Simulation summary

| crystal | symmetry | case | method | remark | result | observed |
|---|---|---|---|---|---|---|
| Ag2CdGeSe4 | I-4 | - | r²SCAN | without LO-TO splitting | highest Γ-point phonon frequency 257 1/cm | - |
| tetragonal ordered RbMg$_{0.5}$Cd$_{0.5}$As | P$\bar{4}$m2, no. 115 | - | GGA-PBEsol | - | formation energy per atom -0.54 eV atom⁻¹ | - |
| tetragonal ZrCuIn$_2$ | P4/mmm, no. 123 | - | r²SCAN | - | volume 19.4 A^3/atom | - |
| trigonal ordered Hf$_{0.25}$Zr$_{0.75}$Se$_{1.5}$Te$_{0.5}$ | P3m1, no. 156 | -1.5% biaxial strain parallel to (0001) | HSEsol | - | calculated bandgap 0.00 eV | - |
| IrCu2Al | I4/mmm | on the lattice of NiCu2Al | HSE | - | calculated bandgap 0.00 eV | - |
| NbMoS3Se | P3m1 | +1.5% uniaxial strain along [11-20] | r²SCAN+D3(BJ) | - | density of states within about 0.2 eV of the Fermi energy 0.485 states/eV per atom; strain-induced change in total energy 2.234 meV per atom; σ$_{uniaxial}$ (tensile > 0) 2.445 GPa | - |
| tetragonal ZnIn$_2$SiN$_4$ | I$\bar{4}$2m, no. 121 | - | r²SCAN | - | lowest ω$_{opt}$(Γ) (< 0 if imaginary) 145.5 1/cm; mean electronic dielectric constant ε$_∞$ 6.007; n$_∞$ (orientational average) 2.451 | - |
| monoclinic ordered Si$_{0.5}$Ge$_{2.5}$P$_4$ | Cc, no. 9 | - | r²SCAN | - | formation energy per atom 0.12 eV atom⁻¹ | - |
| tetragonal HfV$_2$N | P4/nmm, no. 129 | - | HSE | - | volume 12.6 A^3/atom | - |
| Mg2SSe | R-3m | - | GGA-PBEsol | - | lowest ω$_{opt}$(Γ) (< 0 if imaginary) 136.1 1/cm; isotropic average of the lattice thermal conductivity tensor at 300 K 5.522 W/m-K; c-axis phonon thermal conductivity κ$_{ph}$ at T = 300 K 5.763 W/m-K; isotopically pure lattice thermal conductivity κ$_{pure}$ at 300 K, averaged over x, y and z 5.685 W/m-K | - |
| rhombohedral HgAsP | R3m, no. 160 | - | MACE-MPA-0 (machine-learned potential) | doubtful: it relaxed to a cell whose proportions differ from the given one's by over 8% | C44 3.44 GPa; ν (Hill average) 0.309 | - |
| ScInGa2N4 | P3m1 | at 4.5 GPa | PET-OMat-S (machine-learned potential) | - | isotropic average of the lattice thermal conductivity tensor at 300 K 49.09 W/m-K; phonon thermal conductivity κ$_{ph}$ in the plane normal to c at 300 K 60.78 W/m-K; c-axis phonon thermal conductivity κ$_{ph}$ at T = 300 K 25.70 W/m-K; isotopically pure lattice thermal conductivity κ$_{pure}$ at 300 K, averaged over x, y and z 51.26 W/m-K | - |
| cubic ZrRuRhGa | F$\bar{4}$3m, no. 216 | - | PET-OMat-S (machine-learned potential) | without LO-TO splitting | highest Γ-point phonon frequency 207 1/cm | - |
| monoclinic Te$_2$PtS$_6$ | C2/m, no. 12 | - | rev-vdW-DF2 | - | volume 23.4 A^3/atom | - |
| FeCo5Te6 | R-3 | - | GGA-PBEsol | - | bulk modulus B 137 GPa | - |
| tetragonal LaAuOSe | P4/nmm, no. 129 | - | r²SCAN | - | CBM effective mass 0.24 m_e | - |
| orthorhombic stannous sulfide | Pnma, no. 62 | -2.4% biaxial strain parallel to (010) | r²SCAN | - | unit-cell edge length a 11.07 Å; lattice parameter b 4.011 Å; lattice constant c 4.440 Å; density ρ 5.079 g/cm³; average nearest-neighbor distance ⟨d$_{NN}$⟩ 2.629 Å; distance from sulfur to the closest atom in its first coordination shell 2.629 Å | SnS (Pnma): a = 11.32, b = 4.05, c = 4.242 Å (diffraction, on the paper's own axes); unstrained SnS (Pnma): density = 5.27 g/cm³ |
| CdHg4STe4 | Imm2 | on the lattice of MgHg4STe4 | r²SCAN | - | average nearest-neighbor distance ⟨d$_{NN}$⟩ 2.751 Å; avg. NN distance at the Cd site (4 neighbors) 2.700 Å | - |
| BeCdHgSe3 | P3m1 | on the lattice of BeCdHgS3 | GGA-PBEsol | - | average nearest-neighbor distance ⟨d$_{NN}$⟩ 2.315 Å; average distance from the Se site to the atoms in its nearest-neighbour shell 2.376 Å | - |
| tetragonal In$_2$GaP$_3$ | I$\bar{4}$m2, no. 119 | - | PET-OMat-S (machine-learned potential) | - | volume 24.5 A^3/atom | - |
| monoclinic GaSeBr | P2$_1$/m, no. 11 | - | SCAN | - | hole effective mass (harmonic mean over directions) 0.801 m_e | - |
| tetragonal ZrRuRh$_2$B | P4/mmm, no. 123 | - | revTPSS | - | volume 13.8 A^3/atom | - |
| tetragonal La$_2$Co$_2$AlSi | P4mm, no. 99 | - | GGA-PBEsol | without LO-TO splitting | highest Γ-point phonon frequency 365 1/cm | - |
| hexagonal ZrAuGa | P6$_3$mc, no. 186 | - | WC | - | calculated bandgap 0.00 eV | - |
| rhombohedral ordered MgSe$_{0.5}$Te$_{0.5}$ | R$\bar{3}$m, no. 166 | - | r²SCAN+D3(BJ) | - | formation energy per atom -1.22 eV atom⁻¹ | - |
| cubic Cs$_3$OI | Pm$\bar{3}$m, no. 221 | - | GGA-PBEsol | - | volume 39.2 A^3/atom | - |
| 2H delafossite copper aluminum dioxide | - | +2% biaxial strain parallel to (11$\bar{2}$0) | r²SCAN | - | lowest ω$_{opt}$(Γ) (< 0 if imaginary) 84.69 1/cm; isotropic average of the lattice thermal conductivity tensor at 300 K 48.80 W/m-K; phonon thermal conductivity κ$_{ph}$ in the plane normal to c at 300 K 42.53 W/m-K; c-axis phonon thermal conductivity κ$_{ph}$ at T = 300 K 61.34 W/m-K; isotopically pure lattice thermal conductivity κ$_{pure}$ at 300 K, averaged over x, y and z 49.47 W/m-K | unstrained CuAlO2 (delafossite, R-3m): thermal conductivity = 3.5 W/(m K) (298 K, bulk material) |
| beta-cristobalite silicon(IV) oxide | I$\bar{4}$2d, no. 122 | under +1.2% shear between [110] and [001] | GGA-PBEsol | - | lowest ω$_{opt}$(Γ) (< 0 if imaginary) 128.8 1/cm; isotropic average of the lattice thermal conductivity tensor at 300 K 8.466 W/m-K; phonon thermal conductivity κ$_{ph}$ in the plane normal to c at 300 K 8.637 W/m-K; c-axis phonon thermal conductivity κ$_{ph}$ at T = 300 K 8.124 W/m-K; isotopically pure lattice thermal conductivity κ$_{pure}$ at 300 K, averaged over x, y and z 8.479 W/m-K | unstrained SiO2 (amorphous, fused silica (transparent)): thermal conductivity = 1.38 W/(m K); unstrained SiO2 (low quartz, P3121): thermal conductivity = 6.5 W/(m K) (single crystal, in the basal plane, 298 K); unstrained SiO2 (quartz, P3121): thermal conductivity = 10 W/(m K) (single crystal, along c, 300 K) |
| hexagonal LaAgCuAl$_3$ | P$\bar{6}$m2, no. 187 | in the LaAgCuZn$_3$ lattice | HSE | - | density of states within about 0.2 eV of the Fermi energy 0.230 states/eV per atom | - |
| monoclinic Sn$_3$Si$_6$C | Cm, no. 8 | - | GGA-PBEsol | - | highest Γ-point phonon frequency of the simulation cell 560.0 1/cm | - |
| rhombohedral yttrium monoaluminate | R$\bar{3}$, no. 148 | - | PET-OMat-S (machine-learned potential) | - | modulus of rigidity (Hill average) 93.49 GPa; Hill-averaged Young's modulus 236.9 GPa; C11 309.0 GPa; C12 145.1 GPa; C13 82.89 GPa; C33 293.8 GPa | - |
| trigonal Hg$_3$SSe$_2$ | P3m1, no. 156 | - | PBE0 | - | volume 28.2 A^3/atom | - |